With r2SCAN+rVV10, we obtain for Ag1 Sc1 Se5 Zn3 (P3m1, #156) an enthalpy of formation of -1.0 eV/atom.

Calculations on Ca1 Mg1 O2 (Pmmn, #59) with r2SCAN yield a cell volume per atom of 12 Å3/atom.

With diffusion Monte Carlo on cohesion (with LDA's fixed nodes), we obtain for As2 Be1 O8 Si1 (P-4, #81) an E_coh (DMC) of 5.11 eV/atom.

With r2SCAN, we obtain for CsTe3I (C2/m) a density of 4.41 g/cm^3, a formation energy with respect to competing phases of 67 meV atom⁻¹ and an E_coh per atom of 2.40 eV/atom.

With HSE06, we obtain for NiVO2 (R-3m) an enthalpy of formation of -2.0 eV/atom.

With r2SCAN, we obtain for Ag1 Cu2 Ir1 (Fm-3m, #225) a total magnetic moment per atom of 0.0 μB per atom.

Calculations on La1 S1 Sb1 (P21/m, #11) with r2SCAN+rVV10 yield a total magnetic moment per atom of 0.0 μB per atom.

With r2SCAN, we obtain for the (104) surface of CaMnBeP2 (P4/nmm) (remark: may be polar) a surface energy σ of 0.7 J m-2.

With r2SCAN, we obtain for Be1 Ni1 W1 (Pnma, #62) a shear modulus μ of 155 GPa and a tensile modulus of 387 GPa.

Calculations on Be2 N2 O1 Si1 (I-4m2, #119) with r2SCAN yield a total magnetic moment per atom of 0.0 μB per atom.

Calculations on Li1 Mn2 O4 (Imma, #74) with derived from a Pourbaix diagram (r2SCAN+U, with tabulated energies of ions and oxides) yield a highest energy above the Pourbaix hull per Mn atom at pH 14 for potentials from 0.6 to 1.5 V of 0.86 eV.

With r2SCAN+rVV10, we obtain for a (111)-oriented surface of Fr2 Te1 (Fm-3m, #225) a surface energy σ of 0.2 J m-2.

With r2SCAN+rVV10, we obtain for As1 Cu3 P1 (P-3m1, #164) a formation energy with respect to competing phases of 12 meV atom⁻¹.

With r2SCAN+U, we obtain for SrLa2Cu3O7 (Pbam) a density of 6.68 g/cm^3 and a formation energy with respect to competing phases of 19 meV atom⁻¹.

Calculations on V2Pd3 (Immm) (u: 5.2, double counting: fixed, bands: pbesol, kelvin: 600) with PBEsol+DMFT at 600 K with U = 5.2 eV and a fixed double counting, paramagnetic yield a DMFT gap in the paramagnetic phase of 0.0 eV, a DMFT quasiparticle mass enhancement m*/mb of 2.04, a Sommerfeld coefficient γ per formula unit from DMFT of 28.7 mJ/(mol K²), a maximum persistent local magnetic moment along one axis in the paramagnetic state (DMFT) of 1.15 μB and a maximum DMFT instantaneous local moment √⟨m_z²⟩ of 2.28 μB.

With r2SCAN, we obtain for Hf1 Ti2 (P6/mmm, #191) a compression modulus of 105 GPa.

Calculations on C3 Mo2 Ta2 (P4/nmm, #129) with r2SCAN yield a density of 12.03 g/cm^3, an E_coh per atom of 7.54 eV/atom and a DOS at the Fermi level of 0.35 per eV per atom.

Calculations on Ba3 N4 Sn3 (P-1, #2) with r2SCAN yield a cell volume per atom of 26 Å3/atom.

Calculations on In1 Mg1 (I41/a, #88) with r2SCAN yield an enthalpy of formation of -0.1 eV/atom.

With derived from r2SCAN and from diffusion Monte Carlo on cohesion (with LDA's fixed nodes), we obtain for calcite-type AlBO3 (R-3c, #167) a cohesive energy per unit volume from diffusion Monte Carlo of 0.834 eV/Å³.

With the RPA on the volume (on PBEsol's orbitals), we obtain for Al1 Co1 Na2 O4 (R-3m, #166) an equilibrium volume V0 within the random phase approximation (RPA) of 9.50 Å3/atom.

With r2SCAN+U+rVV10, we obtain for Co2B6O9F3(NO3) (P3) an enthalpy of formation of -2.2 eV/atom.

With r2SCAN+rVV10, we obtain for O7 Si2 W1 (P21, #4) a density of 4.64 g/cm^3, a formation energy with respect to competing phases of 29 meV atom⁻¹ and an E_coh per atom of 6.53 eV/atom.

With HSE06, we obtain for Au1 O1 Rb3 (Pnma, #62) a theoretical direct gap Eg^dir of 1.81 eV.

With r2SCAN, we obtain for Na2 Nb6 O36 Sr2 Te3 W3 (P-3m1, #164) a compression modulus of 88 GPa.

With r2SCAN, we obtain for SrAuGaSe3 (C2/m) a cell volume per atom of 26 Å3/atom.

Calculations on Cl2 Cr1 H1 O1 (C2/c, #15) with r2SCAN+U yield a maximum atomic magnetic moment μ_max of 2.46 μB, a Js of 0.41 T and a magnetic energy difference ΔE = E_other − EFM (lowest-energy other order) of 4.9 meV per magnetic atom.

Calculations on Ge1 Sb2 Se5 (P21/c, #14) with r2SCAN+rVV10 yield a total magnetic moment per atom of 0.0 μB per atom.

With r2SCAN+rVV10, we obtain for Cd3 Pr2 Sb4 (Pc, #7) (remark: 4f levels left out) a theoretical VBM–CBM gap of 0.0 eV.

With r2SCAN, we obtain for a (114)-oriented surface of Ag1 F7 Hg1 Si1 (I212121, #24) (remark: perhaps lowered by a distortion) a surface energy σ of 0.2 J m-2.

Calculations on Fe3 Li2 Na3 O15 Ti2 Zr2 (P3, #143) with r2SCAN yield a density of 4.19 g/cm^3, a formation energy with respect to competing phases of 85 meV atom⁻¹ and an E_coh per atom of 5.66 eV/atom.

Calculations on η-Mn3N2 with r2SCAN yield a density of 6.05 g/cm^3, a formation energy with respect to competing phases of -57 meV atom⁻¹, an E_coh per atom of 4.44 eV/atom and a DOS at the Fermi level of 0.28 per eV per atom.